When InNb2 [I4/mmm] is calculated with r²SCAN, the unit-cell parameter a is 3.500 Å and the unit-cell parameter c is 9.471 Å.

When As_Te in Ag2In2Se3Te [C2] (1-in-4 replacement) is calculated with r²SCAN, the unit-cell parameter a is 13.52 Å, the unit-cell edge length b is 6.160 Å, the unit-cell parameter c is 6.227 Å, the ⟨d⟩ from the doped site to its 4 NNs is 2.576 Å and the change in average atomic volume is -1.529 %.

When C_O (3-fold site) in AgO3Pd [Cmmm] (1-in-18 replacement) is calculated with r²SCAN, the unit-cell parameter a is 7.243 Å, the unit-cell edge length b is 10.42 Å, the unit-cell parameter c is 3.121 Å, the ⟨d⟩ from the doped site to its 3 NNs is 1.993 Å and the change in average atomic volume is 0.044 %.

We ran r²SCAN on O6SbSr2Y [R-3] and found that its unit-cell parameter a is 5.874 Å and its unit-cell parameter c is 14.16 Å.

We ran r²SCAN on Nb_Ta in gallium tantalate [I4_1md] (1-in-8 replacement) and found that its unit-cell parameter a is 6.560 Å, its unit-cell parameter c is 6.051 Å, its ⟨d⟩ from the doped site to its 6 NNs is 1.991 Å and its change in average atomic volume is 0.027 %.

When As3Ga6PSb2 [C222] is calculated with r²SCAN, the unit-cell parameter a is 5.792 Å, the unit-cell edge length b is 17.33 Å and the unit-cell parameter c is 5.787 Å.

We ran r²SCAN on AuC2Ti4Zn [P-6m2] and found that its unit-cell parameter a is 3.053 Å and its unit-cell parameter c is 13.64 Å.

We ran r2SCAN+D3(BJ) on Li_Hf in hafnium trisulfide [P2_1/m] (1-in-8 replacement) and found that its unit-cell parameter a is 5.124 Å, its unit-cell edge length b is 3.584 Å, its unit-cell parameter c is 9.090 Å, its ⟨d⟩ from the doped site to its 8 NNs is 2.808 Å and its change in average atomic volume is 1.377 %.

When CdSSe5Zn5 [Cm] is calculated with r²SCAN, the unit-cell parameter a is 14.96 Å, the unit-cell edge length b is 4.012 Å and the unit-cell parameter c is 9.606 Å.

When Al3Au2Ba [C2/m] is calculated with r²SCAN, the unit-cell parameter a is 16.34 Å, the unit-cell edge length b is 4.345 Å, the unit-cell parameter c is 8.218 Å, the crystallographic density Dx is 7.605 g/cm3, the average nearest-neighbor distance is 2.710 Å and the lattice parameter β (conventional cell) is 113.6 °.

As measured, Ag3In (Pm-3m) has a = 4.144 Å (diffraction). When alpha′-Ag3In [Pm-3m] is calculated with r²SCAN, the unit-cell parameter a is 4.187 Å, the crystallographic density Dx is 9.916 g/cm3, the average nearest-neighbor distance is 2.961 Å and the shortest interatomic distance d_min is 2.961 Å.

We ran HSE06 on a two-dimensional (2D) nanosheet of Br2PtSe2 and found that its unit-cell parameter a is 3.787 Å, its unit-cell edge length b is 4.659 Å and its out-of-plane distance between the outermost atoms is 4.663 Å.